Computed values

DFT-LDA predicts that ReBiO4 [Cmcm] (uniaxial [001] strain of -2%) has a V/N of 13 Å³ per atom. Experimentally, unstrained ReBiO4 (Cmcm) has a volume of 13.20 Å³/atom (diffraction).

GGA-PBE predicts that GaAlP2 [R3m] (biaxially strained by +1.2% in the (0001) plane) has a V/N of 22 Å³ per atom.

PET-OMAD-S (machine-learned potential) predicts that SnGe [C2/m] (biaxially strained by +1.5% in the (001) plane) has a V/N of 23 Å³ per atom.

SevenNet-0 (machine-learned potential) predicts that Ir2PtNiSi4 [Pm] has a V/N of 14 Å³ per atom.